hybrid DFT (HSE06) run on Sb2AsS2 in C2/m finished: calculated energy gap = 0.68 eV
DFT-PBEsol run on Ti2SiN in P63/mmc, single selenium impurity atom finished: solution energy of Se on the N site = 2.64 eV, enthalpy of solution of Se substituting for N at the solubility limit = 3.91 eV, Se_N defect relaxation volume ΔV_rel = 15.7 Å^3
a fit to the RPA's screening (on r2SCAN's bands) run on Y2O2(O2) in C2/m finished: range-separation parameter = 1.46 Å⁻¹
r2SCAN+rVV10 run on SrZn2O3 in Cmc21 finished: magnetization M = 0.00 Bohr magnetons per atom
DFT (r2SCAN) run on silver bismuth telluride in R-3m finished: volume = 29.7 Å³/atom [expt.: AgBiTe2 (P-3m1): volume = 29.89 Å³/atom (diffraction)]
DFT (r2SCAN) run on YPd4Si2 in Pnma, (102)-oriented surface finished: workfunction = 3.70 eV
r2SCAN+rVV10 run on Y3Pd3InAl2 in Amm2 finished: shear elastic modulus = 34 GPa, E = 92 GPa
DFT (r2SCAN) run on Ga4As2O9 in Pbam finished: density = 5.15 g/cm^3, energy relative to the most stable decomposition products = 11 meV/atom, atomization energy per atom = 4.65 eV/atom
DFT (r2SCAN) run on L12 TiZn3 in Pm-3m, (100)-oriented surface finished: specific surface energy = 1.60 J/m²
DFT (r2SCAN) run on W3NiB3 in Cmcm, (130)-oriented surface (remark: on (130), S next to W, H to B and W) finished: r2SCAN energy of H2S fragments coadsorbed on neighboring sites = -2.66 eV
DFT (r2SCAN) run on Pt3Sb in I4/mmm, (103)-oriented surface (remark: perhaps lowered by a distortion) finished: specific surface energy = 0.60 J/m²
DFT (r2SCAN) run on ScHfOs2 in Fm-3m, (331)-oriented surface finished: workfunction = 4.03 eV
DFT (r2SCAN) run on scandium monogermanide in Cmcm finished: ρ(300 K) = 21.8 μΩ·cm
DFT (r2SCAN) run on Mo3Mn3B8 in Pmm2 finished: formation energy per atom = -0.44 eV/atom
r2SCAN+rVV10 run on Mg4NiIn8Sn3As16 in I-4m2 finished: shear elastic modulus = 20 GPa, E = 55 GPa
r2SCAN+rVV10 run on BiSbTe2S in R3m finished: K0 = 31 GPa
r2SCAN+U run on magnesium orthogermanate in P4122 finished: volume = 10.3 Å³/atom [expt.: Mg2GeO4 (Fd-3m): volume = 10.01 Å³/atom (diffraction)]
DFT (r2SCAN) run on Li2CuAl2 in R-3m, (01-12) surface finished: specific surface energy = 1.06 J/m²
hybrid DFT (HSE06) run on La24ScTi7O48 in Cm finished: volume = 16.1 Å³/atom
DFT (r2SCAN) run on YNi2In in Pmma, (001) surface, no spin finished: specific surface energy = 0.86 J/m²
hybrid DFT (HSE06) run on K2HgSnTe4 in I-42m finished: formation energy per atom = -0.67 eV/atom
r2SCANh run on AcTe in Fm-3m finished: formation energy per atom = -1.82 eV/atom
DFT (r2SCAN) run on Sc6N5 in C2/m, (10-1)-oriented surface finished: workfunction = 2.50 eV
DFT (r2SCAN) run on SrMg5 in P63/mmc, (0001)-oriented surface finished: specific surface energy = 0.63 J/m²
DFT (r2SCAN) run on Ba3Y2O6 in I4/mmm finished: magnetization M = 0.00 Bohr magnetons per atom
DFT (r2SCAN) run on Mg8Al8SbO8N7 in P1 finished: volume = 11.9 Å³/atom
DFT (r2SCAN) run on BaNb7O9 in P4/mmm finished: density = 7.04 g/cm^3, energy relative to the most stable decomposition products = -3 meV/atom, atomization energy per atom = 6.79 eV/atom, DOS at the Fermi level = 0.21 per eV per atom
DFT (r2SCAN) run on MgAl2Ge2 in P-3m1 finished: magnetization M = 0.00 Bohr magnetons per atom
hybrid DFT (HSE06) run on C5H3O5N3 in Pna21 finished: calculated minimum direct band gap = 3.52 eV
DFT (r2SCAN) run on NiZn5 in P-62m finished: formation energy per atom = -0.11 eV/atom
DFT (LDA) run on diyttrium carbide in R-3m finished: volume = 21.6 Å³/atom [expt.: volume = 22.71 Å³/atom (diffraction)]
DFT (r2SCAN) run on Zr5Pb3Te in P63/mcm finished: shear elastic modulus = 57 GPa, E = 144 GPa